DFT results

Formula, Symmetry, System, Method, Remark, G0W0-corrected r2SCAN minimum direct band gap [eV], "Eg,dir − Eg (G0W0 on r2SCAN) [eV]", lab value
O9Ta2Ti2, C2/c, start: r²SCAN, G0W0 from r2SCAN, -, 4.03, 0.00, -
BeS2Zn, I-42d, start: r²SCAN, G0W0 from r2SCAN, -, 4.72, 0.00, -
AlInSb2, I-42d, start: r²SCAN, G0W0 from r2SCAN, -, 1.40, 0.00, -
BaRh2Se4, P21/m, start: r²SCAN, G0W0 from r2SCAN, -, 1.63, 0.13, -
rock-salt BaS, Fm-3m, start: r²SCAN, G0W0 from r2SCAN, -, 4.03, 0.13, "smallest direct gap = 3.94 eV (NaCl type, single crystal, 2 K, direct gap at X point)"
GeSi9, I-4, start: r²SCAN, G0W0 from r2SCAN, -, 1.96, 0.70, -
Cs8O12Pb7Sn, P1, start: r²SCAN, G0W0 from r2SCAN, -, 3.91, 0.00, -
defect chalcopyrite cadmium thiogallate, I-4, -, G0W0 from r2SCAN, -, 3.78, 0.00, "smallest direct gap = 3.25 eV (thiogallate, 300 K, forbidden transition, optical)"
Rb3ScAs2, Ibam, start: r²SCAN, G0W0 from r2SCAN, -, 1.60, 0.00, -
O8W3Zn2, P63mc, start: r²SCAN, G0W0 from r2SCAN, -, 3.27, 0.07, -
MgWN2, P-6m2, start: r²SCAN, G0W0 from r2SCAN, -, 2.15, 0.83, -
lutetium tungstate (Lu2W3O12), R-3c, start: r²SCAN, G0W0 from r2SCAN, -, 7.65, 0.03, -
scheelite-type scandium vanadate, -, -, G0W0 from r2SCAN, -, 4.11, 0.00, "ScVO4 (I41/amd): optical gap = 3.49 eV (77 K, lowest band of the luminescence excitation spectrum)"
boron trioxide (B2O3), Cmcm, -, G0W0 from r2SCAN, -, 9.57, 0.21, -
tungsten sulfoselenide (WSeS), P63mc, start: r²SCAN, G0W0 from r2SCAN, -, 2.24, 1.07, "WSeS (alloy, P63/mmc): optical gap = 1.77 eV (1 layer, micro-photoluminescence peak)"
Cl4H2K6O12PdPtS4, P1, start: r²SCAN, G0W0 from r2SCAN, -, 5.13, 0.02, -
Si9Sn, I-4, start: r²SCAN, G0W0 from r2SCAN, -, 1.86, 0.61, -
MgAl2Te4, I-4, start: r²SCAN, G0W0 from r2SCAN, -, 3.54, 0.00, -
rubidium metaborate (RbBO2), R-3c, -, G0W0 from r2SCAN, -, 7.31, 0.00, -
Dy3GaO6, Cmc21, -, G0W0 from r2SCAN, 4f levels left out, 6.11, 0.17, -
O13Sc2Ti5, Cmcm, start: r²SCAN, G0W0 from r2SCAN, -, 4.56, 0.22, -
Na10TaGaP6, Pc, start: r²SCAN, G0W0 from r2SCAN, -, 2.50, 0.00, -
BiCl3Lu2O3, P21/m, start: r²SCAN, G0W0 from r2SCAN, -, 6.44, 0.25, -
neodymium aluminate perovskite, R-3c, start: r²SCAN, G0W0 from r2SCAN, 4f levels left out, 6.74, 0.09, -